Calculated properties

DFT (LDA) gives a 2D form of TiSn$_{2}$S$_{4}$Se$_{2}$ [C2/m] (layer count 1) a work function of 5.98 eV.

HSE03 predicts that the (11-20) surface of h-ScN [P63/mmc] (5.5 Å film) has a computed bandgap energy of 1.68 eV. Experimentally, bulk ScN (Fm-3m) has a band gap of 0.9 eV.

DFT-PBE predicts that Si$_{3}$C$_{2}$Ge (1 0 0) [Imm2] (film 6.2 angstroms in thickness) has an E$_{vac}$ − E$_{CBM}$ of 4.83 eV.

DFT-PBEsol gives the (001) surface of TeO2 [P43212] (7.4 Å film) a VBM depth below vacuum of 6.23 eV.

PET-OMat-S (machine-learned potential) gives the neutral point defect $\mathrm{Va_{Cu}}$ in vulcanite cupric telluride (Te-rich environment, 32 atoms per supercell) (remark: doubtful: it includes the strain energy of another functional's geometry) a ΔE$_{f}$ of 0.35 eV.

DFT-PBEsol gives L11 PtCo (11-20) [R-3m] (film 6.8 angstroms in thickness) a magnetic moment per atom of 1.17 μB/atom.

DFT-PBE gives a neutral Se vacancy (next to 3 Ga and 1 Li) in LiGaSe2 [R3m] (28-atom cell) a mean outward relaxation of the nearest neighbours around the defect of -0.132 Å and a maximum host-atom displacement of 2.242 Å.

LAK gives PdPtGeSi [Pm] (remark: doubtful: it includes the strain energy of another functional's geometry) a formation energy per atom of -0.38 eV atom⁻¹.

PET-OMAD-S (machine-learned potential) gives the (11-20) surface of In3P2Sb [P3m1] (8.6 Å film) a specific surface energy of 0.50 J/m2.

DFT-HSE06 predicts that WMoSe$_{4}$ [P-1] has a computed largest spacing between adjacent energy levels near the Fermi level of 1.325 eV and a computed energy separation between the highest filled and lowest empty states of 1.325 eV. Measurements on Mo0.5W0.5Se2 (monolayer, P63/mmc) find an optical gap of 1.57 eV (monolayer, 300 K, photoluminescence).

DFT-PBEsol predicts that TiTa$_{2}$N$_{3}$ (0 0 1) [I4/mmm] (film 19.5 angstroms in thickness) has a specific surface energy of 1.24 J/m2.

DFT-PBE gives Mn3FeRu2As3 [Amm2] a Ru–neighbour distance averaged over the 4 closest atoms of 2.449 Å.